Calculated properties

According to HSE06 hybrid DFT, the magnesium zinc oxide Mg$_2$ZnO$_3$ (P$\bar{3}$m1, No. 164) (under uniaxial strain of -1.5% in the [0001] direction, other dimensions fixed) has a calculated E$_g$ (direct) of 5.219 eV.

According to DFT (PBEsol), the lead cadmium telluride Pb$_3$CdTe$_4$ (R$\bar{3}$m, No. 166) has a calculated E$_g$ (direct) of 0.669 eV.

According to optB88-vdW, Cd2ZnCl6 (C2/m) has a calculated E$_g$ (direct) of 3.764 eV.

According to r2SCAN+D3(BJ), mercurous sulphate (P2/c, No. 13) ((001)-plane biaxial strain: -1%) has a calculated E$_g$ (direct) of 3.180 eV.

At the DFT (PBEsol) level, Ta$_3$NbN$_4$O$_4$ (Cm, No. 8) ((100)-plane biaxial strain: -3%) shows a calculated E$_g$ (direct) of 2.123 eV.

At the GLLB-SC level, ZnCdTe2 (P3m1) (-2.25% uniaxial strain along [11-20], other dimensions held) shows a calculated E$_g$ (direct) of 1.198 eV.

According to r2SCAN meta-GGA, the bismuth indium gallium oxide Bi$_2$InGaO$_6$ (P$\bar{6}$m2, No. 187) has a calculated E$_g$ (direct) of 2.321 eV.

At the RPBE level, GeSi2O6 (C2) (-1.6% biaxial strain in the (001) plane) shows a calculated E$_g$ (direct) of 5.176 eV.

According to HSE06@PBE, SrSnS3 (Pnma) has a calculated E$_g$ (direct) of 1.371 eV.

According to HSE06@PBE, the gallium aluminum oxide Ga$_3$AlO$_6$ (Cm, No. 8) ((100)-plane biaxial strain: -0.8%) has a calculated E$_g$ (direct) of 4.340 eV. Experimentally, Al0.5Ga1.5O3 (alloy, monoclinic beta, C2/m) has a band gap of 5.15 eV (film, XPS energy loss onset).

At the rev-vdW-DF2 level, Sn5MgO6 (P4mm) (+1.5% biaxial strain in the (001) plane) shows a calculated E$_g$ (direct) of 1.538 eV.

At the HSE06@PBE level, a two-dimensional crystal of WPCl (in-plane ε$_{xx}$ = ε$_{yy}$ = +4%) shows a calculated E$_g$ (direct) of 1.276 eV.

At the GW (G0W0 from LDA) level, HfSSe (P3m1, No. 156) ((0001)-plane biaxial strain: +1%) shows a calculated E$_g$ (direct) of 2.381 eV.

According to HSE06 hybrid DFT, GeSiO4 (Cmmm) (+0.5% uniaxial strain along [100]) has a calculated E$_g$ (direct) of 4.341 eV.

According to GFN1-xTB (tight binding), NbW2ReS8 (Pmm2) (+0.8% [001] uniaxial strain) (remark: doubtful: it relaxed to a cell whose proportions differ from the given one's by over 8%) has a calculated E$_g$ (direct) of 0.862 eV.

At the DFT-LDA level, a sheet of GeBiSbTe4 (-1% uniaxial strain in its plane, at right angles to a shortest lattice vector) shows a calculated E$_g$ (direct) of 0.577 eV.